First-principles data

* c-elemental silicon: Tersoff (force field) atomic volume 20.0 Å³ per atom; vs observed: volume = 20.02 Å³/atom (diffraction)
* alpha-quartz silicon(IV) oxide, (0001) surface plane, 5.5 Å film: DFT (PBE) surface energy per unit area 2.16 J/m²; vs observed: SiO2 (quartz, P3121): mean surface energy = 0.78 J/m² (powder)
* MnFeGe4 (space group I422), (100) surface plane, 8.9 Å film: DFT (PBE) calculated band-gap energy 0.00 eV
* BiSbSe3 (space group R3m), atomically thin sheet, 2 layers: DFT (LDA) (remark: doubtful) electron affinity χ 5.28 eV
* Ti2NbTa2C5 (space group R3m), P_{C} (site 3 of 5), 5% P: DFT (r2SCAN) lattice parameter a 3.152 Å, unit-cell parameter c 38.55 Å, avg. dopant–NN distance (6 neighbors) 2.402 Å, per-atom volume change ΔV/V0 2.361 %
* ordered Al0.75Ga0.25N (space group Cm): DFT (PBEsol) orientationally averaged effective hole mass (harmonic average) 0.644 m_0
* CuZn (space group R-3m), V_{Cu}^0, 32-atom cell: DFT (PBEsol) mean outward relaxation of the nearest neighbours around the defect -0.019 Å, largest displacement magnitude among host-lattice atoms 0.051 Å
* zirconium oxide (ZrO2) (space group P42/nmc), (100) surface plane, 10.8 Å film: DFT (PBEsol) electron affinity χ 2.36 eV; vs observed: ZrO2 (phase not stated): electron affinity = 2.4 eV
* Ga2AlSb3 (space group P3m1), (11-20) surface plane, 4.4 Å film: HSE06@PBE calculated minimum direct band gap 1.831 eV
* CSi2 (space group P3m1), V_{C}^0 (site 1 of 2), 24-atom cell, C-rich: MACE-MPA-0 (machine-learned potential) (remark: doubtful: the cells may differ in a second way, such as a distortion that only some of them made, so their differences needn't come from the stated change) defect formation energy 1.35 eV
* ordered Sr0.5Ca0.5Mg2 (space group P63mc): DFT (PBE) mixing enthalpy with respect to P63/mmc CaMg2 and P63/mmc SrMg2 1.975 meV/atom
* HfSnN2Cl2, atomically thin sheet: LAK calculated band-gap energy 2.21 eV
* PtNi2CuAl6 (space group P3m1), (11-20) surface plane, 4.1 Å film: PET-OMat-S (machine-learned potential) surface energy per unit area 1.39 J/m²
* 3C-SiC (space group F-43m), (110) surface, 7.7 Å film, hydrogen-capped: DFT (PBE) ionisation energy 5.12 eV
* metallic silver (Ag) (space group Fm-3m), (110) surface plane, 11.7 Å film: BLYP DOS near EF (about ±0.2 eV) 0.324 states/eV per atom
* Bi3SbTe6 (space group Pm): PBE+D3(BJ) atomic volume 33.1 Å³ per atom